Calculated properties

formula	space group	functional	average volume per atom [Å^3/atom]	observed
BeLi2GeSe4	I-4	r2SCAN meta-GGA	22	-
tetragonal ZnP2	-	r2SCAN meta-GGA	20	volume = 19.99 Å³/atom (diffraction)